Simulation summary

MoWS$_{2}$Se$_{2}$ (P-6m2), +1.5% biaxial strain in the (0001) plane, other dimensions held; GW (G₀W₀@PBE) (remark: doubtful); calculated energy band gap: 1.0 eV; vs measured: MoWS2Se2 (alloy, P63/mmc): optical gap = 1.74 eV (nanostructure, UV-Vis absorbance)